Calculated properties

## ErFe2Al in P63/mmc, (11-24) surface
DFT-r2SCAN results
work function: 3.74 eV

## Hf5Sn3B in P63/mcm, (10-10)-oriented surface
DFT-r2SCAN results
work function: 4.36 eV

## Sr2CuO3 (distrontium cuprate) in Immm
Boltzmann equation in the hybrid HSE06 results
share of the lattice thermal conductivity that is tunnelling between modes at 300 K by the Boltzmann equation in HSE06: 3.56 %
mean width of the phonons, as a share of their frequency, at 300 K by the Boltzmann equation in HSE06: 2.31 %

## MnTeO4 in P2/c
r2SCAN+U results
bulk modulus: 139 GPa

## Cu5GaP in P4/mmm
G₀W₀@r2SCAN results
lifetime of electrons at 2 eV by G0W0: 12.6 fs
inelastic mean free path of electrons at 2 eV by G0W0: 10.0 nm
inelastic mean free path of electrons at 5 eV by G0W0: 3.0 nm
lifetime of holes at 2 eV by G0W0: 12.3 fs
inelastic mean free path of holes at 2 eV by G0W0: 3.4 nm

## Nb4CoSi in I422
DFT-r2SCAN results
largest atomic moment: 0.73 μB
magnetisation: 0.00 T
size of the spin polarisation at Fermi level: 0.00 %
lead of parallel spins over the best other order: -9.7 meV per magnetic atom

## K4Ni3O6 in C2/m, spin-restricted
r2SCAN+U results
density: 3.38 g/cm³
states at Fermi level: 0.901 per eV per atom

## Pr3In2Sn3 in Cmcm
DFT-r2SCAN results
bulk modulus: 61 GPa

## XA-type Fe2CoSi
DFT-r2SCAN results
magnetic moment: 1.31 μB per atom
experiment: saturation moment per atom 1.248 μB (inverse Heusler Xa (Hg2CuTi type))

## Sc2AsSe in R-3m, spin-orbit: if heavy
DFT-r2SCAN results
phonon-limited resistivity at 300 K along the best direction in r2SCAN, with any correction for spin-orbit coupling: 17.68 μΩ cm
ratio of the highest to the lowest resistivity by direction in r2SCAN, with any correction for spin-orbit coupling: 1.25
phonon-limited resistivity at 77 K by Ziman's formula in r2SCAN, with any correction for spin-orbit coupling: 2.24 μΩ cm
rise of the phonon-limited resistivity with temperature at 300 K: 0.377 % per K
Drude lifetime of the electrons at 300 K in r2SCAN, with any correction for spin-orbit coupling: 12.4 fs
plasma energy in r2SCAN, with any correction for spin-orbit coupling: 4.57 eV

## ScSe in P63/mmc
DFT-r2SCAN results
calculated band gap: 0.00 eV

## Na2DyCl5 in Pnma
r2SCAN+rVV10 results
bulk modulus: 31 GPa

## TaAs (tantalum arsenide) in I41md
DFT-r2SCAN results
volume: 17.3 Å³ per atom

## Cs3MnH5 in I4/mcm
DFT-r2SCAN results
volume: 24.2 Å³ per atom

## Ag2MgSiS4 in Pc, (032)-oriented surface
r2SCAN+rVV10 results
remark: perhaps lowered by a distortion
surface energy: 0.54 J/m²

## Na3TeF in Pm-3m
AMSET without the carriers' screening of phonons (r2SCAN's bands fitted to HSE06's, with spin-orbit coupling) results
mobility of holes at 900 K by AMSET: 1 cm²/(V s)
peak power factor with holes at 900 K by AMSET: 12.0 μW/(cm K²)
Seebeck coefficient with 10¹⁹ holes per cm³ at 900 K by AMSET: 646 μV/K
peak figure of merit with holes at 900 K for an assumed lattice: 0.87
mobility of holes at 900 K by AMSET along the second-best axis: 1 cm²/(V s)
rate at which polar phonons scatter holes in the pure crystal at 900 K: 1139.8 per ps